First-principles data

1. Si7C4Ge3 [Imm2], -1.5% biaxial strain in the (001) plane: MACE-MPA-0 (machine-learned potential) (remark: doubtful: it relaxed to a cell whose proportions differ from the given one's by over 8%) cell volume per atom 14.0 Å³ per atom
2. hcp ruthenium metal, P = 4 GPa: PET-OMAD-S (machine-learned potential) cell volume per atom 13.2 Å³ per atom; vs experimental value: Ru (P63/mmc) at ambient pressure: volume 13.55 Å³/atom (diffraction)
3. ScBi2FeO6 [R3]: LAK (remark: not the ground state; doubtful) electron effective mass 3.92 mₑ
4. Pb2BiNbO6 [Amm2]: PBEsol cell volume per atom 16.8 Å³ per atom
5. InGaO3 [R32]: PBEsol ΔHf -1.84 eV atom⁻¹
6. ordered TiSi0.875Ge0.125 [Fmmm]: PBEsol ΔHf -0.61 eV atom⁻¹
7. CoIr3Ni2Si3 [P3m1]: TPSS DOS within ~0.2 eV of EF 0.656 states/eV per atom, spin polarization near the Fermi level -18.17 %, largest atomic spin magnetic moment 0.989 μB
8. ordered Ga0.75Al0.25N [P-43m], under uniaxial strain of -1% in the [111] direction: GFN1-xTB (tight binding) cell volume per atom 12.7 Å³ per atom
9. C11b niobium disilicide: PBEsol cell volume per atom 14.5 Å³ per atom; vs experimental value: NbSi2 (P6222): volume 14.60 Å³/atom (diffraction)
10. Ti4TaGa4Al [C2/m], under uniaxial strain of +1% in the [001] direction: PBE cell volume per atom 16.1 Å³ per atom
11. WAsBr, two-dimensional crystal, biaxial in-plane strain ε = +0.5%: PBEsol (remark: doubtful) DOS within ~0.2 eV of EF 0.234 states/eV per atom
12. AgCuCoSn [Pmm2]: PET-OMat-S (machine-learned potential) lowest Γ-point phonon frequency excluding acoustic modes (imaginary reported as negative) 64.43 cm-1
13. NaPb2ReO6 [Fm-3m]: PBEsol unit-cell edge length a 8.120 Å, ρ 8.927 g/cm3, mean NN distance 2.110 Å
14. K2CuBiCl6 [Fm-3m]: SevenNet-l3i5 (machine-learned potential) (remark: without LO-TO splitting) highest-frequency Γ mode without LO–TO splitting 260 cm-1
15. In2Ga2Se3Te [P3m1], -2.4% equibiaxial strain in (0001): r2SCAN+D3(BJ) εzz (z normal to the (0001) plane) 1.391 %
16. ordered GaTe0.5Se0.5 [R3m], P = 8 GPa: SCAN (remark: doubtful: the gap is so narrow that the bands may be crossed or inverted) computed minimum vertical band gap 0.841 eV; vs experimental value: GaTe0.5Se0.5 (alloy, monoclinic, C2/m): band gap 1.8 eV (nanostructure, photoluminescence)